| Compound | Space group | System | Functional | Remark | Result | observed |
|---|---|---|---|---|---|---|
| ordered Mg0.4Cd0.4Hg0.2Se0.2Te0.8 | No. 8 | -3% biaxial strain in the (010) plane, other dimensions held | DFT-PBEsol | - | lowest optical phonon frequency at Γ (imaginary shown as negative) 17.70 cm-1 | - |
| Sr2LuSbO6 | No. 12 | - | DFT-PBEsol | - | mean atomic volume 13.6 Å^3/atom | - |
| V2CSe2 | R-3m | - | rVV10 | - | DOS within ~0.2 eV of EF 0.313 states/eV per atom; Hill-averaged shear modulus GH 30.05 GPa; isotropic Young's modulus in the Voigt–Reuss–Hill (VRH) scheme 78.38 GPa; C11 235.5 GPa; C12 56.04 GPa; C13 22.58 GPa | - |
| Ta4NiIr7 | No. 12 | +2% biaxial strain in the (001) plane | PET-OMat-S (machine-learned potential) | - | lowest optical phonon frequency at Γ (imaginary shown as negative) 47.70 cm-1 | - |
| Ti2TaRh3 | No. 123 | - | hybrid DFT (HSE06) | - | mean atomic volume 14.9 Å^3/atom | - |
| NbNi2 | Immm | - | hybrid DFT (HSE06) | - | DOS within ~0.2 eV of EF 0.452 states/eV per atom; mean Fermi velocity ⟨vF⟩ 6.088 10⁵ m/s | - |
| Lu3CuO6 | P-1 | - | hybrid DFT (HSE06) | without LO-TO splitting | highest-frequency Γ mode without LO–TO splitting 656 cm-1 | - |
| La2TiTe | No. 166 | - | PET-OMat-S (machine-learned potential) | not the ground state | mean atomic volume 32.6 Å^3/atom | - |
| ordered PdIn0.5Al0.5 | No. 123 | - | SevenNet-l3i5 (machine-learned potential) | - | formation energy -0.69 eV per atom | - |
| strontium dicarbide-II | - | - | DFT (r2SCAN) | - | K0 48 GPa | - |
| CoPdAg2In | No. 156 | - | hybrid DFT (HSE06) | - | DOS within ~0.2 eV of EF 0.387 states/eV per atom; spin polarization around the Fermi energy -15.64 %; largest atomic spin magnetic moment 2.111 Bohr magnetons | - |
| Mo2InC | No. 160 | - | DFT-PBEsol | - | mean atomic volume 14.3 Å^3/atom | - |
| CsNa4H5 | C2/m | - | r²SCAN+D3(BJ) | - | orientationally averaged effective hole mass (harmonic average) 1.448 mₑ | - |
| TaRhAl | No. 74 | - | hybrid DFT (HSE06) | - | DOS within ~0.2 eV of EF 0.687 states/eV per atom | - |
| LaW2Al4 | I4/mmm | - | DFT (r2SCAN) | - | mean atomic volume 18.0 Å^3/atom | - |
| CaAl2As2 | No. 166 | - | hybrid DFT (HSE06) | - | mean atomic volume 23.3 Å^3/atom | - |
| K2CdGeSe4 | No. 82 | - | DFT (r2SCAN) | - | unit cell dimension a 7.570 angstrom; length of lattice vector c 8.586 angstrom; density 3.909 g/cm3; mean nearest-neighbour (NN) spacing 2.653 angstrom | - |
| vanadyl molybdate (VMoO5) | No. 85 | - | r²SCAN+D3(BJ) | doubtful: two programs disagree under rVV10 | length of lattice vector c 4.210 angstrom | a = 6.608, c = 4.265 Å (diffraction) |
| manganese(II) hexafluorotitanate (MnTiF6) | No. 225 | +2% uniaxial strain along [111], other dimensions held | MS-B86bl | - | largest atomic spin magnetic moment 4.635 Bohr magnetons; energy relative to the unstrained structure 1.256 meV atom⁻¹; tension-positive uniaxial stress 1.780 GPa | - |
| RbClF | I4/mmm | - | BLYP | - | mean atomic volume 27.4 Å^3/atom | - |
| In4BSb5 | No. 44 | +1% biaxial strain in the (001) plane | DFT (r2SCAN) | - | d_max from In to its first coordination shell 2.857 angstrom; strain perpendicular to the (001) plane -0.979 % | - |
| Sc3HfGa2C2 | P3m1 | - | SevenNet-l3i5 (machine-learned potential) | - | mean atomic volume 17.1 Å^3/atom | - |
| ZrSn6 | No. 225 | - | DFT-PBEsol | - | formation energy -0.12 eV per atom | - |
| Na3BiSe4 | No. 65 | - | PET-OMAD-S (machine-learned potential) | - | lowest optical phonon frequency at Γ (imaginary shown as negative) 44.58 cm-1 | - |
| Pt2NiRu5 | I4/mmm | on the lattice of Co2NiRu5 | PET-OMat-S (machine-learned potential) | - | lowest optical phonon frequency at Γ (imaginary shown as negative) 135.9 cm-1 | - |
| zinc tin arsenide (ZnSnAs2) | No. 122 | on the lattice of ZnSnP2 | PBE0 | - | calculated direct band gap 1.867 eV | unstrained ZnSnAs2 (I-42d): band gap = 0.7 eV |
| Ta2NbSi2 | No. 127 | - | DFT (r2SCAN) | without LO-TO splitting | highest-frequency Γ mode without LO–TO splitting 477 cm-1 | - |
| Ga2CO | No. 115 | - | DFT-PBEsol | - | lowest optical phonon frequency at Γ (imaginary shown as negative) 170.2 cm-1; κl,avg (300 K) 28.92 W/(m·K); lattice thermal conductivity perpendicular to the c axis at 300 K 32.75 W/(m·K); κL along the c axis at 300 K 21.27 W/(m·K); mean phonon thermal conductivity κph at 300 K, excluding phonon-isotope scattering 29.64 W/(m·K) | - |
| TaNb2Au6 | R-3m | - | DFT-PBEsol | - | lowest optical phonon frequency at Γ (imaginary shown as negative) 52.97 cm-1 | - |
| NbIr3 | No. 221 | +1% uniaxial strain along [110] | hybrid DFT (HSE06) | - | DOS within ~0.2 eV of EF 0.239 states/eV per atom; mean Fermi velocity ⟨vF⟩ 8.152 10⁵ m/s; energy relative to the unstrained structure 2.734 meV atom⁻¹; tension-positive uniaxial stress 5.862 GPa | - |
| Pd5ZnP | No. 123 | - | DFT (LDA) | - | formation energy -0.51 eV per atom | - |
| Ba2GaAl | R3m | - | PET-OMat-S (machine-learned potential) | - | mean atomic volume 40.9 Å^3/atom | - |